Calculated properties

CaAl2C2 (space group P-3m1) (P = 8 GPa) was studied in DFT-r2SCAN (remark: without LO-TO splitting), where its ω_max(Γ) equals 643 1/cm. Within DFT-PBEsol, MgHgO2 (space group Pmmn) (remark: without LO-TO splitting) is found to have an ω_max(Γ) of 591 1/cm. Measurements on HgSe (F-43m) find a highest zone-centre phonon of 133 cm⁻¹ (90 K, Raman scattering). zinc-blende HgSe (space group F-43m) was studied in DFT-r2SCAN (remark: without LO-TO splitting), where its ω_max(Γ) equals 115 1/cm. Within MACE-MPA-0 (machine-learned potential), CaZrP2O8 (space group C2/m) (remark: without LO-TO splitting) is found to have an ω_max(Γ) of 1149 1/cm. ordered K0.75Rb0.25Cl (space group Cmmm) was studied in DFT-PBEsol (remark: without LO-TO splitting), where its ω_max(Γ) equals 152 1/cm. Within PET-OMat-S (machine-learned potential), LiHgSeI (space group R3m) (remark: without LO-TO splitting) is found to have an ω_max(Γ) of 315 1/cm. Within PET-OMat-S (machine-learned potential), HfZr2MoN4 (space group I4/mmm) (remark: without LO-TO splitting) is found to have an ω_max(Γ) of 537 1/cm. Within DFT-PBEsol, WNi6Sn (space group P4/mmm) (remark: without LO-TO splitting) is found to have an ω_max(Γ) of 267 1/cm.